formula & symmetry & system & functional & result & experiment \\
\hline
Ca2Ni2Ta3O10 & Fmm2 & - & PBE+U & a 5.642 angstrom; cell length b 26.87 angstrom; unit-cell parameter c 5.643 angstrom & - \\
BiSbSeTe2 & - & sheet & DFT (PBE) & a 4.286 angstrom; average nearest-neighbor distance 3.003 angstrom; distance between the outermost atomic planes 7.371 angstrom & - \\
NbOI2 & C2 & uniaxially strained by -2% along [001] & PBE+D3(BJ) & a 15.28 angstrom; cell length b 3.894 angstrom; unit-cell parameter c 7.361 angstrom; theoretical density 5.696 g/cc; average nearest-neighbor distance 2.337 angstrom; min. Nb–1NN distance 1.852 angstrom & NbOI2 (C2): a = 15.113, b = 3.939, c = 7.528 Å (single crystal, 296 K, single-crystal X-ray diffraction, on the paper's own axes) \\
TaHf3N4 & R-3m & under an applied pressure of 1.5 GPa & DFT (r2SCAN) & a 3.176 angstrom; unit-cell parameter c 30.95 angstrom; theoretical density 14.23 g/cc; average nearest-neighbor distance 2.237 angstrom & - \\
PbCdS2 & P3m1 & at 1 GPa & DFT (r2SCAN) & a 4.161 angstrom; unit-cell parameter c 7.811 angstrom; theoretical density 5.442 g/cc; average nearest-neighbor distance 2.600 angstrom; min. S–1NN distance 2.524 angstrom; largest S–ligand distance in the first coordination shell 2.756 angstrom & - \\
In2TeS & Fmmm & - & DFT (PBEsol) & a 6.879 angstrom; cell length b 11.35 angstrom; unit-cell parameter c 11.50 angstrom; theoretical density 5.760 g/cc; average nearest-neighbor distance 2.810 angstrom & - \\
TbNi2Sb2 & P4/nmm & - & DFT (PBE) & a 4.409 angstrom; unit-cell parameter c 10.03 angstrom & - \\
CuGaS2 & P4/mmm & -1.6% uniaxial strain along [001] & PBE+D3(BJ) & a 3.558 angstrom; unit-cell parameter c 4.860 angstrom; theoretical density 5.328 g/cc; average nearest-neighbor distance 2.430 angstrom; min. Cu–1NN distance 2.430 angstrom; largest Cu–ligand distance in the first coordination shell 2.516 angstrom & unstrained CuGaS2 (gallite, I-42d): density = 4.2 g/cm³ \\
Hf2V3Ru & P6_3/mmc & - & DFT (PBE) & a 5.237 angstrom; unit-cell parameter c 8.247 angstrom & - \\
CdGeNAs & P3m1 & under an applied pressure of 1 GPa & DFT (PBE) & a 3.784 angstrom; unit-cell parameter c 6.391 angstrom; theoretical density 5.742 g/cc; average nearest-neighbor distance 2.108 angstrom; min. Cd–1NN distance 2.277 angstrom; largest Cd–ligand distance in the first coordination shell 2.277 angstrom & - \\
Pt5Ni3Ge2Si6 & Pm & -1.2% uniaxial strain along [100] & DFT (PBE) & a 5.476 angstrom; cell length b 3.560 angstrom; unit-cell parameter c 11.91 angstrom; theoretical density 10.48 g/cc; average nearest-neighbor distance 2.384 angstrom; min. Pt–1NN distance 2.395 angstrom & - \\
SnWO5 & Pmc2_1 & -0.8% equibiaxial strain in (100) & DFT (PBE) & a 3.770 angstrom; cell length b 6.154 angstrom; unit-cell parameter c 10.75 angstrom; theoretical density 5.092 g/cc; average nearest-neighbor distance 1.885 angstrom; min. W–1NN distance 1.805 angstrom & - \\
SrAl2TiO6 & R32 & - & DFT (r2SCAN) & a 5.193 angstrom; unit-cell parameter c 12.94 angstrom; theoretical density 4.707 g/cc; average nearest-neighbor distance 1.909 angstrom; min. O–1NN distance 1.822 angstrom; largest O–ligand distance in the first coordination shell 2.013 angstrom & - \\
Al2NP & P3m1 & +1% equibiaxial strain in (0001) & DFT (r2SCAN) & a 3.498 angstrom; unit-cell parameter c 5.726 angstrom; theoretical density 2.708 g/cc; average nearest-neighbor distance 2.028 angstrom; min. N–1NN distance 1.892 angstrom; largest N–ligand distance in the first coordination shell 2.076 angstrom & - \\
spinel ZnIn2O4 & - & - & DFT (PBEsol) & a 8.934 angstrom; theoretical density 6.689 g/cc; average nearest-neighbor distance 2.068 angstrom; min. O–1NN distance 2.022 angstrom; largest O–ligand distance in the first coordination shell 2.184 angstrom & - \\
WMo2ReS8 & P3m1 & +0.75% biaxial strain in the (0001) plane & PBE+D3(BJ) & a 3.171 angstrom; unit-cell parameter c 23.93 angstrom; theoretical density 6.520 g/cc; average nearest-neighbor distance 2.403 angstrom; min. Mo–1NN distance 2.404 angstrom; largest Mo–ligand distance in the first coordination shell 2.406 angstrom & - \\